First-principles data

crystal, space group, system, method, remark, result, lab value
Ga2AlPSb2, P3m1, -, PET-MAD-S 1.6 (machine-learned potential), -, polycrystalline shear modulus in the Voigt-Reuss-Hill approximation 32.39 GPa; modulus of elasticity (Hill average) 81.40 GPa; elastic constant C11 100.1 GPa; elastic constant C12 32.83 GPa; elastic constant C13 28.91 GPa; elastic constant C33 121.0 GPa, -
IrCo3GeSi3, R3, pressurized to 2.5 GPa, DFT (PBEsol), -, volume per atom 11.5 Å³ per atom, -
Li2LuInO4, I-4m2, -, HSEsol, -, computed Eg 4.03 eV, -
Ti2PtNiGe2, P-4m2, -, DFT (PBE), -, directionally averaged hole effective mass (harmonic mean) 0.731 mₑ, -
CoMgV4O8, F-43m, lattice parameters set to CoMgCr4O8 values, HSE03, -, largest local magnetic moment (spin contribution) 2.686 Bohr magnetons, -
Sn2STe, P4/mmm, at 2 GPa, r2SCAN meta-GGA, without LO-TO splitting, highest Γ-point phonon frequency 111 cm-1, -
BeZnSeTe, Pmm2, +3.6% biaxial strain in the (100) plane, GW (G0W0 from PBE), -, computed direct band gap 1.984 eV, -
K2VSi3O9, R3, -, PBE+U, -, largest local magnetic moment (spin contribution) 1.010 Bohr magnetons, -
W3Ta5, P2/m, -, DFT (PBE), -, volume per atom 17.4 Å³ per atom, -
GeZrO4, P-4m2, -, DFT (PBE), doubtful, directionally averaged hole effective mass (harmonic mean) 1.547 mₑ, -
AgMnGe2O6, P2, -, PBE+U, -, volume per atom 16.2 Å³ per atom, -
K2VNbO6, Fm-3m, -, SevenNet-0 (machine-learned potential), without LO-TO splitting, highest Γ-point phonon frequency 804 cm-1, -
WMoS4, P-6m2, -, rev-vdW-DF2, -, computed Eg 0.88 eV, "WMoS4 (alloy, P63/mmc): band gap 1.4 eV (photoluminescence at ambient conditions)"
PtSi, Pm-3m, -, revTPSS, -, formation energy -0.32 eV atom⁻¹, PtSi (Pnma): formation enthalpy -120 kJ/mol (298.15 K)
ZnIn, Pmma, lattice parameters set to MgZn values, DFT (PBE), doubtful, average electron speed at the Fermi level 13.34 10⁵ m/s, -
AuAg, Pm-3m, -, MS2, -, "near-Fermi-level density of states (DOS, window half-width ≈ 0.2 eV) 0.292 states/eV per atom; energy per atom referenced to the CuPt-type structure 33.15 meV/atom", -